Simulation summary

| Compound | Space group | Case | Theory | Remark | Result | experiment |
|---|---|---|---|---|---|---|
| CoHfSi(110) surface | F-43m | 4.1 Å thick film | DFT-PBE | - | mean NN distance 2.301 Å; z_max − z_min of the slab's atomic positions 2.254 Å; min. internuclear distance 2.279 Å | - |
| α-FeNaO2(11-20) surface | - | 4.6 Å thick film | DFT-PBE | not the ground state | electron work function 3.30 eV | - |
| Hf2SnS6 | - | neutral Sn-on-S antisite (next to 2 Hf and 1 Sn) in a sheet, 27-atom cell | WC | doubtful: the k-points may have missed a band edge, or a crossing of bands | E_vac − E_CBM 5.42 eV | - |
| ordered PbSi1.5Ge2.5 | C2 | - | PET-OMat-S (machine-learned potential) | - | E_form 0.16 eV/atom | - |
| Pd4As3PBr4 | P1 | - | DFT-PBE | doubtful: the cell and its end members may not have kept one structure | enthalpy of mixing ΔH_mix from the P212121 end members PdPBr and PdAsBr -7.599 meV atom⁻¹ | - |
| AgS | C2/c | (010) surface, 8.5 Å film | PW91 | - | average DOS within approximately ±0.2 eV of the Fermi level 0.711 states/eV per atom | - |
| 3C-AlN(110) surface | - | 6.2 Å thick film | hybrid DFT (HSE06) | - | E_vac − E_CBM 2.94 eV | AlN (P63mc): electron affinity 1.9 eV |
| AlGaO3 | R3c | Pb dopant on a Ga site, 1/8 substitution | revPBE | doubtful: it includes the strain energy of another functional's geometry | energy of substitution 4.18 eV | - |
| SnTiSi2O8 | Immm | Sb dopant on a Si site, 1/6 substitution | DFT (r2SCAN) | doubtful | M_tot per cell 0.333 μB; highest spin moment of any atom 0.216 μB | - |
| AgSrAs(11-20) surface | P63/mmc | 8.9 Å thick film | DFT (LDA) | - | mean NN distance 2.704 Å; z_max − z_min of the slab's atomic positions 6.738 Å; min. internuclear distance 2.484 Å | - |
| Ir3CoTi4Sb4 | P-43m | - | PET-OMat-S (machine-learned potential) | - | bulk modulus 152 GPa | - |
| InBiSb2Te6 | Cm | - | PBE+D3(BJ) | - | mean interlayer d-spacing 9.959 Å | - |
| Pd2LaSb2(100) surface | P4/nmm | 9.2 Å thick film | DFT-PBE | - | electron work function 4.08 eV | - |
| diamond (C) | - | neutral Li at an interstitial site, 32 atoms per supercell | DFT-PBE | - | maximum displacement of a host atom from its unrelaxed position 0.091 Å | - |
| ordered Cs0.25K0.75Br | Im-3m | - | SevenNet-l3i5 (machine-learned potential) | - | E_form -1.78 eV/atom | - |
| 2H-MoTe2 | P63/mmc | two-dimensional crystal, 3-layer | rVV10 | - | E_vac − E_CBM 4.09 eV | MoTe2 (P63/mmc): electron affinity 4.14 eV (film, 5.6 nm, UPS valence edge combined with the Tauc gap) |
| NiPtGeSi | P21/m | - | DFT-PBE | - | cell volume per atom 14.6 Å3/atom | - |
| ordered Ga1.5Al4.5O8N | P1 | pair in the middle configuration | r2SCANh+D4 | - | computed HOMO-LUMO energy gap ΔE_HL 2.933 eV; M_tot per cell 2 μB; highest spin moment of any atom 0.625 μB | - |
| FeNi4 | Immm | (001) surface, 6.1 Å film | DFT (LDA) | - | surface energy per unit area 2.98 J/m^2 | - |
| Ga3Al3N5As | Cm | Zn substituting for Ga (site 3 of 3), 11.1% Zn | DFT-PBEsol | doubtful | average DOS within approximately ±0.4 eV of the Fermi level 0.025 states/eV per atom | - |
| GeSi3O8 | C2/m | - | SevenNet-l3i5 (machine-learned potential) | - | cell volume per atom 8.4 Å3/atom | - |
| GaCr2C MAX phase(10-10) surface | - | 12.3 Å thick film | DFT-PBEsol | - | average DOS within approximately ±0.2 eV of the Fermi level 0.774 states/eV per atom; degree of spin polarisation around E_F 14.43 % | - |
| NiCoGeSi(010) surface | Pmc21 | 11.6 Å thick film | DFT-PBE | doubtful: it includes the strain energy of another functional's geometry | surface energy per unit area 2.15 J/m^2 | - |
| MoTiNH | R3m | - | PET-OMat-S (machine-learned potential) | - | Hill shear modulus 118.4 GPa; Young's modulus E in the Hill approximation 306.3 GPa; second-order elastic constant C11 412.6 GPa; second-order elastic constant C12 131.0 GPa; second-order elastic constant C13 188.5 GPa; second-order elastic constant C33 384.4 GPa | - |
| AlB2P3 | Cmc21 | Hg substituting for Al, 1 in 12 | AM05 | doubtful: it includes the strain energy of another functional's geometry | energy of substitution 2.09 eV | - |
| wurtzite GaP(11-20) surface | P63mc | 3.9 Å thick film | HSE06@PBE | - | ionisation energy 6.28 eV | GaP (F-43m): ionisation energy 6.01 eV |
| Mo2W(001) surface | Fmmm | 20.2 Å thick film | WC | doubtful: it includes the strain energy of another functional's geometry | surface energy per unit area 3.20 J/m^2 | - |
| Sn5Si7 | P1 | neutral missing Si atom (site 1 of 7), 24 atoms per supercell | DFT-PBEsol | - | avg. 1NN radial relaxation around the defect (+ outward, − inward) -0.422 Å; maximum displacement of a host atom from its unrelaxed position 1.604 Å | - |
| ordered ScIn0.5Ga0.5O3 | R3 | neutral Ga antisite on the Sc site (site 1 of 2), 40-atom cell, chemical potentials of the pure elements | vdW-DF-cx | doubtful: it includes the strain energy of another functional's geometry | defect formation enthalpy ΔH_f 4.55 eV | - |
| ScLaTe(100) surface | P4/nmm | 4.4 Å thick film | DFT (r2SCAN) | - | electron work function 3.16 eV | - |
| ordered W0.5Mo0.5Si2 | Cmmm | - | DFT (LDA) | - | E_form -0.52 eV/atom | - |
| Mn9Cu3CN2 | P-3m1 | - | AM05 | - | average DOS within approximately ±0.4 eV of the Fermi level 1.059 states/eV per atom; degree of spin polarisation around E_F -7.26 %; highest spin moment of any atom 2.000 μB | - |